orthorhombic Mg3MoN4 (Pmn2_1)
functional: r²SCAN
remark: doubtful
hole effective mass mh* harmonically averaged over directions: 1.693 mₑ

monoclinic MnBSn (P2_1/m)
functional: PET-OMat-S (machine-learned potential)
V/N: 13.6 Å3/atom

tetragonal BaIn2O4 (I4/mmm)
functional: TASK
hole effective mass mh* harmonically averaged over directions: 1.546 mₑ

orthorhombic Ir2Pd2CoNi3Si4 (Amm2)
functional: r²SCAN
V/N: 12.3 Å3/atom

tetragonal Ti8Ru (I4/mmm), at 12 GPa
functional: LDA
density of electronic states g(E) within roughly 0.2 eV on either side of the Fermi level: 1.616 states/eV per atom

triclinic InGaAl10N10As2 (P1), uniaxial strain ∥ [100]: +3%
functional: r²SCAN
unit cell dimension a: 6.364 Å
unit-cell edge length b: 6.557 Å
unit-cell edge length c: 8.539 Å
density: 4.071 g cm⁻³
nearest-neighbor distance averaged over all atoms: 1.944 Å
shortest In–neighbor distance in the first coordination shell: 2.187 Å

C14H24Ge2 (C2/m), at 2 GPa
functional: HSE06+D3
calculated band-gap energy: 5.50 eV

monoclinic Al2W2O7 (C2/m)
functional: r²SCAN
shortest Al–neighbor distance in the first coordination shell: 1.732 Å
longest Al bond length in the first coordination shell: 1.842 Å

tetragonal TiMnFe2Ir2Al2 (P-4m2), P-4m2 ordering, 67% unlike pairs
functional: r²SCAN
remark: doubtful: the cells may be in different spin or electronic states, so their differences needn't come from the stated change
density of electronic states g(E) within roughly 0.4 eV on either side of the Fermi level: 0.455 states/eV per atom
spin polarization P close to the Fermi level: 6.86 %

rhombohedral Sr3NiPtO6 (R-3c)
functional: HSE
highest spin moment of any atom: 1.708 Bohr magnetons

trigonal Cd4Zn2Se5Te (P3m1)
functional: GGA-PBEsol
V/N: 27.2 Å3/atom

monoclinic Fe2Co2Cu5Au3 (Cm)
functional: GGA-PBEsol
V/N: 12.8 Å3/atom

tetragonal TiZr2Cu (P4mm)
functional: PET-MAD-S 1.6 (machine-learned potential)
single-crystal elastic constant C44: 59.13 GPa
polycrystalline Poisson's ratio ν (Hill average): 0.338
polycrystalline longitudinal sound velocity: 4.686 km/s
S-wave velocity of the polycrystalline material: 2.317 km/s
Debye temperature from elastic wave velocities: 291.5 K

tetragonal BiTaO4 (bismuth tantalate) (I4_1/amd)
functional: HSE
V/N: 15.7 Å3/atom
measured: BiTaO4 (Pnna): volume 13.72 Å³/atom (diffraction)

Cu3VO4 (I-42m)
functional: GGA-PBEsol
formation energy from the elements: -1.17 eV/atom

tetragonal Mg3CdAg2 (P4/mmm)
functional: SevenNet-0 (machine-learned potential)
remark: doubtful: it relaxed to a cell whose proportions differ from the given one's by over 8%
V/N: 19.4 Å3/atom